Simulation summary

With r2SCAN50+SOC, we obtain for orthorhombic K2CuBi in Cmcm a computed smallest direct gap of 3.106 eV.
With r2SCAN+rVV10, we obtain for rhombohedral SrCdAsI in R-3m (+2% biaxial strain in the (0001) plane) a computed smallest direct gap of 0.876 eV.
Calculations on rhombohedral Sr3Bi2O8 in R-3m with HSE06 yield a computed smallest direct gap of 2.891 eV and a hole effective mass m_h* harmonically averaged over directions of 1.024 m_e.
With r2SCAN, we obtain for alpha-cadmium sulfate a computed smallest direct gap of 4.280 eV.
Calculations on trigonal ZnS (zinc sulfide) in P3m1 (+2% biaxial strain in the (10-10) plane) with DD-r2SCANH yield a computed smallest direct gap of 3.675 eV. Experimentally, unstrained ZnS (sphalerite, F-43m) has a band gap of 3.54 eV (298 K).
With HSE06, we obtain for triclinic Y2W2S9 in P-1 a computed smallest direct gap of 1.112 eV.
Calculations on cubic Ba3SrO4 in Pm-3m (+4.5% shear strain between [110] and [001]) with ωB97X yield a computed smallest direct gap of 8.359 eV.
Calculations on trigonal Be3CdZn2Se6 in P3m1 with PBE0 yield a computed smallest direct gap of 3.021 eV.
Calculations on Mo3S5Se in P3m1 with RS-DDH yield a computed smallest direct gap of 1.564 eV.
Calculations on monoclinic Au2CdSnS3Se in Cm (on the lattice of Ag2CdSnS3Se) with optB86b-vdW yield a computed smallest direct gap of 0.492 eV.
With PBEsol, we obtain for half-Heusler TiIrSb in F-43m a computed smallest direct gap of 1.730 eV. In experiments on it, the smallest direct gap is 2.4 eV (powder, diffuse reflectance).
Calculations on stannite-type Cu2HgSnS4 (-2.4% uniaxial strain along [100], other dimensions held) with mBJ yield a computed smallest direct gap of 0.315 eV. Experiment gives unstrained Cu2HgSnS4 (I-42m) a band gap of 0.9 eV (powder, diffuse reflectance).
With HSE12s, we obtain for tetragonal SrZnO2 (strontium zinc oxide) in P4/mmm (remark: doubtful) a computed smallest direct gap of 1.724 eV. Experimentally, SrZnO2 (Pnma) has a band gap of 3.95 eV (nanostructure, optical absorption edge).
With HSE12+SOC, we obtain for In3AlSbAs3 in Pmm2 a computed smallest direct gap of 0.808 eV and a hole effective mass m_h* harmonically averaged over directions of 0.115 m_e.
With GW (G₀W₀@r2SCAN), we obtain for hexagonal gallium telluride a computed smallest direct gap of 1.663 eV. In the lab, GaTe (P63/mmc) shows a smallest direct gap of 1.45 eV (film, optical transmission).
With B3LYP, we obtain for Na2HgO2 in I4/mmm a computed smallest direct gap of 3.469 eV.